First-principles data

DFT (r2SCAN) run on Ga1 In1 S3 (No. 169), -1.5% uniaxial deformation along [0001] finished: average volume per atom = 23.7 Å³ per atom
vdW-DF3-opt1 run on As1 Cs2 F6 Rb1 (No. 225) finished: ν (Hill average) = 0.332, longitudinal wave velocity of the polycrystalline aggregate = 3.575 km s⁻¹, polycrystalline transverse sound velocity = 1.793 km s⁻¹, θD from elastic constants = 218.8 K
DFT (r2SCAN) run on Pd2 Sb1 Zr1 (No. 194) finished: bulk modulus B0 = 149 GPa
hybrid DFT (HSE06) run on Au3 Ba8 Cu3 Zn2 (No. 42), Fmm2 ordering, 25% unlike pairs (remark: doubtful: it includes the strain energy of another functional's geometry) finished: heat of formation = -0.31 eV per atom
DFT-PBEsol run on VTaFe4 (F-43m) (remark: doubtful) finished: bulk modulus B0 = 207 GPa
DFT (r2SCAN) run on Ag3 Ba2 Sn3 Sr1 Y3 (No. 44), ε_biax = -2% in the (100) plane finished: distance from strontium to the furthest atom in its first coordination sphere = 3.307 Å, out-of-plane strain normal to (100) = 1.960 %
MS-B86bl run on URh2Ge2 (P4/nmm) (remark: not the ground state) finished: average DOS within approximately ±0.2 eV of the Fermi level = 1.770 states/eV per atom, spin polarisation near the Fermi level = 68.09 %, largest atomic spin magnetic moment = 2.030 μB
hybrid DFT (HSE06) run on Ga1 Pt1 V1 (No. 63), [010] axis strained by -4.5%, remaining dimensions unchanged finished: net spin moment = 0.00 μB per atom
N12-SX run on Mg3 Sn1 Y4 (No. 166) finished: average DOS within approximately ±0.2 eV of the Fermi level = 0.541 states/eV per atom
DFT (r2SCAN) run on S3 Se3 V2 Zn2 (No. 6) finished: density ρ = 4.561 g/cm³, ⟨dNN⟩ = 2.322 Å, unit-cell parameter a = 6.596 Å, lattice constant b = 3.582 Å, lattice constant c = 8.747 Å, ∠(a, c) of the conventional cell = 94.69 deg
DFT (LDA) run on Al3 As2 B3 N4 (No. 156), ε_biax = -0.5% in the (0001) plane finished: average DOS within approximately ±0.4 eV of the Fermi level = 0.097 states/eV per atom
hybrid DFT (HSE06) run on Mg3 Se2 Te4 Zn3 (No. 156) finished: calculated smallest direct gap = 2.273 eV
hybrid DFT (HSE06) run on CrOF2 (C2/c) finished: net spin moment = 0.50 μB per atom
TASK run on Li5NCl2 (Immm) finished: electron band mass = 0.55 mₑ
DFT-PBEsol run on Hf8 V1 (No. 139), keeping the Ta₈V lattice finished: ⟨dNN⟩ = 2.762 Å, average distance from the Hf site to its first coordination shell = 2.938 Å
DFT-PBEsol run on La6 O6 P1 Sb1 (No. 8) finished: electron band mass = 0.55 mₑ
r²SCAN+rVV10 run on Mo1 Nb2 Se3 Te3 (No. 156) finished: average DOS within approximately ±0.2 eV of the Fermi level = 0.599 states/eV per atom
SevenNet-l3i5 (machine-learned potential) run on Ga3 O2 Y6 (No. 139) (remark: without LO-TO splitting) finished: highest phonon wavenumber at q = 0 (without LO–TO splitting) = 320 cm^-1
HSEsol run on MgZrRhIn (F-43m) finished: electron band mass = 0.63 mₑ
DFT-PBEsol run on F2 O1 Pb2 (No. 137) (remark: doubtful) finished: hole eff. mass (directional harmonic avg.) = 2.973 mₑ
EAM (force field) run on CuZr (Pm-3m) finished: average volume per atom = 16.2 Å³ per atom
MS-PBEl run on Ba2 In1 O1 Sr1 (No. 123) finished: heat of formation = -1.24 eV per atom
r²SCAN+rVV10 run on TiZrSnS6 (R-3), R-3 order with 0% unlike pairs finished: energy relative to the R3 ordering = -10.11 meV atom⁻¹
DFT (r2SCAN) run on Al1 C1 N1 Nb1 (No. 187) finished: calculated VBM–CBM gap = 0.00 eV
DFT (r2SCAN) run on Cd3 Mg1 Se3 Te1 (No. 38) finished: heat of formation = -0.86 eV per atom
hybrid DFT (HSE06) run on r-BN (No. 160), applied [11̄00]–[112̄0] shear of +1.5% finished: calculated VBM–CBM gap = 5.33 eV; vs experimental value: unstrained BN (3-layer polytype, R3m): optical gap = 5.95 eV (8 K, micro-photoluminescence)
vdW-DF3-opt1 run on Mo1 Rh1 Ti2 (No. 221) finished: average volume per atom = 14.8 Å³ per atom
DFT-PBEsol run on HfTi3Se8 (C2/m) finished: average DOS within approximately ±0.4 eV of the Fermi level = 0.299 states/eV per atom
rVV10 run on CH₄N₂O (No. 18), external pressure of 2 GPa finished: electron band mass = 1.80 mₑ
hybrid DFT (HSE06) run on Be1 Se1 (No. 194), external pressure of 8 GPa finished: calculated VBM–CBM gap = 0.99 eV; vs experimental value: Be1 Se1 (F-43m) at ambient pressure: band gap = 4.0 eV
optB88-vdW run on Cd1 Se1 Te4 Zn4 (No. 8), applied [0001]–[11̄00] shear of +3.6% finished: calculated VBM–CBM gap = 0.27 eV
DFT (r2SCAN) run on Al8 Cu1 (No. 139) finished: average DOS within approximately ±0.2 eV of the Fermi level = 0.305 states/eV per atom